Simulation summary

r²SCAN run on La2IrO6 (P21/c) finished: volume = 15 Å³/atom
AFQMC on the volume (with the RPA's size correction) run on schiavinatoite (NbBO4) finished: bulk modulus by AFQMC = 279.3 GPa, volume by AFQMC = 8.79 Å³ per atom, correction by AFQMC to the volume = -1.0 %; vs experiment: volume = 8.81 Å³/atom (diffraction)
r²SCAN run on TiMn (Pm-3m) finished: density = 6.14 g/cm³, energy above competing phases = -21 meV/atom, cohesive energy = 4.08 eV/atom, states at Fermi level = 0.87 per eV per atom
PBEsol+DMFT at 600 K with a fixed double counting run on Y4Pd3Pb4 (R3), double counting: fixed, kelvin: 600 finished: magnetic ions' share of the states at the poorer edge of the gap by DMFT, taken as 0 if there is no gap or a wide band sets it = 0.00 %
r²SCAN run on La5Cu19P12 (P-62m) finished: volume = 15 Å³/atom
r²SCAN run on ordered CdGeAs0.5P1.5 (C2), (40-1)-oriented surface finished: surface energy = 0.7 J/m2
r²SCAN run on AlTaO4 (Pbcn) finished: energy of formation = -3.2 eV/atom
HSE06, with r2SCAN's spin-orbit correction run on Ti3Sn7O20 (Cmmm) finished: calculated band gap in the cell = 3.71 eV
r²SCAN run on LiBeH3 (C2) finished: net moment = 0.0 μB/atom
r2SCAN+U run on Ni5O8 (R-3m) finished: volume = 10 Å³/atom
r²SCAN run on KSbO3 (R-3) finished: density = 4.51 g/cm³, cohesive energy = 4.16 eV/atom
AMSET (on r2SCAN's bands) run on Mg3MoN4 (Pmn21) finished: mobility of electrons in the cell = 9.1 cm²/(V s), mobility of holes in the cell = 9.7 cm²/(V s)